{"compound": "GaS2", "space_group": "P-1", "system": "two-dimensional (2D) nanosheet, 2-layer", "method": "rSCAN", "ionization potential [eV]": 5.3}
{"compound": "BeHgS2", "space_group": "P-4m2", "system": "Ga substitutional on Be (Ga_Be), site fraction 1/8", "method": "PBEsol", "substitution energy [eV]": 1.6}
{"compound": "dipotassium ditelluride", "space_group": "P63/mmc", "system": "(11-20) slab, 8.3 Å slab", "method": "N12", "remark": "doubtful: it includes the strain energy of another functional's geometry", "surface energy [J/m2]": 0.2}
{"compound": "Ba3Sr2Pd", "space_group": "Immm", "method": "r²SCAN+SOC", "remark": "doubtful: it includes the strain energy of another functional's geometry", "formation energy [eV/atom]": -0.2}
{"compound": "Pb4GeTe5", "space_group": "I4", "method": "vdW-DF2", "electron effective mass [m_e]": 0.28}
{"compound": "YAg2Al2", "space_group": "Cmme", "system": "In substituting for Al (5-fold site), 1 in 12", "method": "r2SCAN", "density of states within about 0.4 eV of the Fermi level [states/eV per atom]": 0.466}
{"compound": "TaNi7As2", "space_group": "I4/mmm", "system": "(100) surface, 5.5 Å film", "method": "MACE-MPA-0 (machine-learned potential)", "surface energy [J/m2]": 1.6}
{"compound": "NbPt3", "system": "(100) surface slab, ~9 Å thick", "method": "rMS-RPBEl", "density of states within about 0.2 eV of the Fermi level [states/eV per atom]": 0.608}
{"compound": "stannite Cu2HgGeTe4", "space_group": "I-42m", "system": "(100) surface, 9.2 Å film", "method": "LDA", "electron affinity [eV]": 4.9}
{"compound": "tin(IV) oxide", "space_group": "P42/nmc", "method": "PBEsol", "volume [Å³/atom]": 11, "experimental value": "SnO2 (P42/mnm): volume = 11.97 Å³/atom (diffraction)"}
{"compound": "manganese dibromide", "space_group": "P63mc", "method": "rev-vdW-DF2", "largest spin moment on one atom [μB]": 4.404, "magnetocrystalline anisotropy (positive for an easy axis) [meV/atom]": 0.016, "magnetocrystalline anisotropy per volume (positive for an easy axis) [MJ/m³]": 0.099, "orbital moment of the most magnetic element [μB]": 0.011, "experimental value": "MnBr2 (trigonal, P-3m1): ordered moment = 5 μB (for Mn, 1.35 K)"}
{"compound": "TaMoSe3Te", "system": "two-dimensional (2D) nanosheet", "method": "HSE06", "ionization potential [eV]": 5.6}
{"compound": "Ba4BO7", "space_group": "P1", "system": "intermediate pair", "method": "LC-ωPBE", "remark": "doubtful: it includes the strain energy of another functional's geometry", "interaction energy of the pair (negative for attraction) [eV]": -0.359}
{"compound": "TiGa2", "space_group": "I41/amd", "method": "r2SCAN", "lattice constant a [Å]": 3.905, "lattice constant c [Å]": 24.23, "density [g/cm³]": 6.736, "mean distance to the nearest neighbour [Å]": 2.662, "shortest distance between two atoms [Å]": 2.633, "experimental value": "a = 3.929 Å (HfGa2 type)"}
{"compound": "GaAl2P3", "space_group": "P31m", "system": "(10-10) slab, 5.8 Å slab", "method": "PET-OMat-S (machine-learned potential)", "surface energy [J/m2]": 0.8}
{"compound": "antiperovskite Ni3ZnC", "system": "Mg substitutional on Zn (Mg_Zn), site fraction 1/8", "method": "TM", "density of states within about 0.4 eV of the Fermi level [states/eV per atom]": 0.635}
{"compound": "CsYIn2Cl6", "space_group": "R3", "system": "neutral antisite Y on the In sublattice (Y_In) (site 2 of 2), 30-atom cell, μ_i = μ_i(pure element)", "method": "PBEsol", "formation energy [eV]": -0.1}
{"compound": "Ba2Sr3In5Sn", "space_group": "P-6m2", "system": "neutral Sr vacancy (V_Sr) (5-fold site), 33-atom cell, μ_i = μ_i(pure element)", "method": "r2SCAN", "formation energy [eV]": 2.1}
{"compound": "BaCa2Au2", "space_group": "I4/mmm", "system": "(1 0 0) slab, 4.8 Å slab", "method": "r2SCAN", "remark": "doubtful", "density of states within about 0.2 eV of the Fermi level [states/eV per atom]": 0.862}
{"compound": "ordered ZnSe0.5Te0.5", "space_group": "P3m1", "system": "Ga substitutional on Zn (Ga_Zn) (next to 1 Se and 3 Te), site fraction 1/18", "method": "PBEsol", "remark": "doubtful", "substitution energy [eV]": 1.0}
{"compound": "VMo4Ge3", "space_group": "C2/c", "system": "neutral Mo vacancy (Vac_Mo), 32-atom cell, μ_i = μ_i(pure element)", "method": "PET-MAD-S 1.6 (machine-learned potential)", "formation energy [eV]": 1.1}
{"compound": "B4P2AsSb", "space_group": "R3m", "system": "(11-20) slab, 6.7 Å slab", "method": "vdW-DF2", "ionization potential [eV]": 5.5}
{"compound": "B2PSb", "space_group": "R3m", "system": "neutral F interstitial (F_i), 32-atom cell, μ_i = μ_i(pure element)", "method": "r2SCAN", "formation energy [eV]": -0.1}
{"compound": "V3W2Al", "space_group": "P4/mmm", "system": "(1 0 1) slab, 11.7 Å slab", "method": "PBEsol", "density of states within about 0.2 eV of the Fermi level [states/eV per atom]": 0.913}
{"compound": "MnRh5Cu2", "space_group": "I4/mmm", "system": "(1 0 0) slab, 5.6 Å slab", "method": "r2SCAN", "work function [eV]": 4.8}
{"compound": "ordered SrS0.8Se0.2", "space_group": "C2/m", "system": "P substitutional on S (P_S) (site 2 of 2), site fraction 1/12", "method": "r2SCAN", "remark": "doubtful: two programs disagree under PBEsol", "largest spin moment on one atom [μB]": 0.656}
{"compound": "rhenium(VI) oxide", "space_group": "P6/mmm", "system": "(10-10) slab, 6.2 Å slab", "method": "HSE12s+SOC", "remark": "doubtful: it includes the strain energy of another functional's geometry", "surface energy [J/m2]": 1.1}
{"compound": "CrAl3", "system": "(0001) surface slab, ~9 Å thick", "method": "PBEsol+SOC", "density of states within about 0.2 eV of the Fermi level [states/eV per atom]": 0.537, "largest spin moment on one atom [μB]": 2.148, "largest orbital moment on one atom, in size [μB]": 0.007}
{"compound": "LiNbO3-type zinc metagermanate", "space_group": "R3c", "system": "As substitutional on Ge (As_Ge), site fraction 1/8", "method": "HSE06", "remark": "doubtful: it includes the strain energy of another functional's geometry", "substitution energy [eV]": 3.1}
{"compound": "barium zinc oxysulfide", "space_group": "Pca21", "method": "r2SCAN", "theoretical widest gap near the Fermi level [eV]": 2.300, "theoretical gap between filled and empty levels [eV]": 2.300, "experimental value": "BaZnOS (Cmcm): band gap = 3.9 eV (powder, diffuse reflectance)"}
{"compound": "Cs4RhO4", "space_group": "C2/m", "system": "(010) surface, 6.6 Å film", "method": "PBEsol", "magnetic moment [μB/atom]": 0.3}
{"compound": "Cr3As", "space_group": "Pm-3n", "method": "SG4", "density of states within about 0.4 eV of the Fermi level [states/eV per atom]": 0.876}